Computed values

LaFe4Sb12 in Im-3, wavelength: 633, thickness: 10; r2SCAN, from the optical spectrum; plasma frequency of the conduction electrons: 1.47 eV
As2CoLaNi in P4/nmm, (201) slab, treated as non-magnetic; DFT-r2SCAN; electron work function: 3.36 eV
Co7Fe in Fm-3m; DFT-r2SCAN; ⟨ε2^inter⟩ (λ = 800–2500 nm): 29.9; volume-normalized absorption cross-section of a small spherical particle in water, averaged over λ = 700–1350 nm: 4.2 μm² per μm³; volume-normalized absorption cross-section of a small spherical particle in water, averaged over λ = 400–700 nm: 15.2 μm² per μm³
chalcopyrite copper aluminum disulfide in I-42d, temperature: 300, grain: 20; Boltzmann equation in PBEsol; mean κL at 300 K (BTE, PBEsol): 8.09 W/(m K); lattice thermal conductivity along the least conductive direction at 300 K (BTE, PBEsol): 7.96 W/(m K); PBEsol-BTE phonon thermal conductivity anisotropy factor (maximum/minimum) at T = 300 K: 1.05; average fractional linewidth Γ/ω at T = 300 K from the phonon BTE with PBEsol force constants: 2.29 %; ratio of off-diagonal to total phonon thermal conductivity at 300 K in a PBEsol BTE calculation: 1.48 %; PBEsol mean LTC in 20 nm grains at 300 K from Boltzmann transport theory: 1.46 W/(m K)
antiperovskite InNSc3; DFT-r2SCAN; mean atomic volume: 17.7 Å³/atom [experiment: volume = 17.60 Å³/atom (diffraction)]
AuNaTe in P6_3/mmc; r2SCAN+rVV10; E_form: -0.58 eV atom⁻¹
Al2SnCl8 in C2/c, (111) surface; r2SCAN+rVV10; specific surface energy: 0.14 J/m^2
BaPbO3 in Imma; HSEsol; mean atomic volume: 15.1 Å³/atom [experiment: volume = 15.44 Å³/atom (diffraction)]
AgIn2SbTe2 in I-4m2, (001) slab; r2SCAN+rVV10; specific surface energy: 0.30 J/m^2
potassium tetrathiophosphate in Pnma, (111) slab; DFT-r2SCAN; specific surface energy: 0.26 J/m^2
In4S9Sb2 in P-3c1; DFT-HSE06; theoretical minimum direct energy gap: 1.53 eV
La2OSe2 in P2_1/c; Boltzmann equation in r2SCAN+rVV10; relative coherence contribution to the lattice thermal conductivity at 300 K (BTE, r2SCAN): 8.77 %; κL,max/κL,min at 300 K (r2SCAN, BTE): 1.38; lattice contribution to the thermal conductivity along the least conducting axis at 300 K, calculated by solving the BTE with the r²SCAN functional: 2.10 W/(m K); mean phonon Γ/ω at 300 K (r2SCAN BTE): 1.81 %; average lattice thermal conductivity at 300 K (r2SCAN+rVV10): 2.57 W/(m K)